compound, symmetry, theory, V/N [A^3/atom], lab value
Ni2MnGeO6, P-1, r2SCAN+U, 9.6, -
Ni4Si3B, Pm, DFT-r2SCAN, 11.0, -
BiSnF5, Pc, r2SCAN+rVV10, 15.3, -
Hf2V5Ni3, Pmma, DFT-r2SCAN, 14.1, -
KHgP, P6_3/mmc, r2SCAN+rVV10, 26.9, -
yttrium phosphate, Pnma, DFT-r2SCAN, 15.2, YPO4 (I41/amd): volume = 11.94 Å³/atom (diffraction)
HfMo3O6, R-3, DFT-r2SCAN, 13.3, -
MgAuScSiS4, R-3, r2SCAN+rVV10, 19.6, -
Ti2RhCu2Ge2Si2, P4/nmm, DFT-r2SCAN, 14.5, -
Sc2ZrRu, Fm-3m, DFT-r2SCAN, 19.4, -
YNi2, Fd-3m, DFT-r2SCAN, 15.1, volume = 15.04 Å³/atom (diffraction)
Cu2FeSc2RhO7, R3m, r2SCAN+U, 12.0, -
SrNi4O8, R-3m, DFT-HSE06, 12.7, -
Zn2Ru2O5, P-1, DFT-r2SCAN, 11.2, -
Cs4SnGe6Si2, Cm, r2SCANh, 37.7, -
GdCu3O3, R-3c, DFT-r2SCAN, 13.3, -
PtAu2CrO6, P4_1, r2SCAN+U, 13.4, -
CuFe2HfC2O4F12, C2/c, r2SCAN+rVV10, 13.6, -
Cr2CoGa, Pmma, DFT-r2SCAN, 12.3, -
CaVC, C2/m, DFT-r2SCAN, 16.5, -
Rb2SrBeH6, P-1, DFT-r2SCAN, 16.0, -
MgNb2N4, P3, r2SCAN+rVV10, 12.5, -
Ag3PtSbTe4, P6_3/mmc, r2SCAN+rVV10, 26.1, -
Ag3RuCl6, P2/m, r2SCAN+rVV10, 20.9, -